First-principles data

1. AlPt2Ba (space group P63/mmc, No. 194): r²SCAN calculated band gap 0.0 eV
2. NiLa2Sb2 (space group P63/mmc, No. 194): r2SCAN+rVV10 magnetic moment 0.0 μB per atom
3. Si2Se (space group Cmcm, No. 63), orbitals: Se Si: r2SCAN+rVV10 calculated monolayer Eg,dir − Eg 0.00 eV, depth of the highest occupied state below the vacuum level in an isolated layer 4.91 eV, ΔE_vac across an isolated layer 0.00 eV, calculated ΔEg (free-standing 1L − bulk) 0.25 eV, areal magnetization of an isolated monolayer 0 μB per nm²
4. paratellurite (tellurium dioxide), spin polarisation off: r²SCAN calculated min. direct gap 3.50 eV; vs lab value: TeO2 (alpha-TeO2 (paratellurite), P41212): smallest direct gap = 3.79 eV (powder, diffuse reflectance spectroscopy)
5. AlZnSbTe (space group R3m, No. 160), (11-20) surface, against: water: HSE06, as a correction to r2SCAN+rVV10 HSE06 ionization potential 5.34 eV, HSE06 electron affinity 3.29 eV
6. SnTiO4 (space group I41md, No. 109), spin polarisation off: r2SCAN+U+rVV10 volume per atom 11 Å³ per atom
7. CdCuLaAs2 (space group P3m1, No. 156): r2SCAN+rVV10 volume per atom 23 Å³ per atom
8. PtKGe2 (space group Cmcm, No. 63): r²SCAN bulk modulus B 64 GPa
9. corundum-type Ti2O3 (space group R-3c), (01-12) surface: r²SCAN CO adsorption energy (r2SCAN) -0.957 eV
10. WTiTlO5F (space group Ima2, No. 46): HSE06 calculated band gap 4.3 eV
11. GeSeS (space group P21/c, No. 14): evGW0 calculated band gap 3.6 eV
12. BiSc2S (space group Pnma, No. 62): r²SCAN crystal density 6.00 g/cc, E_hull (compound itself excluded from the hull) 12 meV per atom, cohesive energy (E_coh) 4.80 eV per atom, Fermi-level density of states 0.34 per eV per atom